First-principles data

We ran r²SCAN on InScMgC in P-6m2 and found that its calculated electronic band gap is 0.00 eV.
We ran AM05 on PbSi3C2Ge2 in Cmm2 (remark: doubtful: it includes the strain energy of another functional's geometry) and found that its formation energy from the elements is 0.47 eV per atom.
When hcp iridium in P63/mmc is calculated with GGA-PBE (remark: doubtful), the average electron speed at the Fermi level is 5.099 10⁵ m/s.
When Ga2TeSe in R3m (at 1 GPa) is calculated with HSE06@PBE, the calculated electronic band gap is 0.72 eV. As measured, GaTe0.5Se0.5 (alloy, monoclinic, C2/m) has a band gap of 1.8 eV (nanostructure, photoluminescence).
We ran PET-OMat-S (machine-learned potential) on Ba2Pd4PBi3 in P4mm and found that its frequency of the lowest Γ-point optical mode (negative values denote imaginary frequencies) is 33.82 cm⁻¹.
When rhombohedral BaTiO3 in R3m is calculated with GGA-PBE, the calculated E_g^dir is 3.042 eV. Experimentally, BaTiO3 (tetragonal, P4mm) has a smallest direct gap of 3.05 eV (single crystal, 298 K, from k^2 extrapolation, optical absorption edge).
When beta′-RuTa is calculated with PET-OMAD-S (machine-learned potential), the average volume per atom is 15.5 Å³ per atom. As measured, RuTa (P4/mmm) has a volume of 15.37 Å³/atom (diffraction).
When Be2NaBO3F2 in R32 (at 5 GPa) is calculated with r²SCAN, the average volume per atom is 8.6 Å³ per atom. In experiments on Be2NaBO3F2 (C2) at ambient pressure, the volume is 10.66 Å³/atom (diffraction).
We ran r²SCAN on SnIn2Ag3 in P4/mmm (uniaxially strained by +2.25% along [100]) and found that its average volume per atom is 21.0 Å³ per atom.
When a freestanding sheet of HgCdBr4 is calculated with GGA-PBE, the ionization potential (IP) is 7.08 eV.
We ran GGA-PBEsol on FeScBC in P4mm and found that its net spin moment is 0.37 μB per atom.
When zinc germanium dinitride in R3m (at 2.5 GPa) is calculated with PET-OMat-S (machine-learned potential), the average volume per atom is 11.7 Å³ per atom. Measurements on ZnGeN2 (Pna21) at ambient pressure find a volume of 11.40 Å³/atom (diffraction).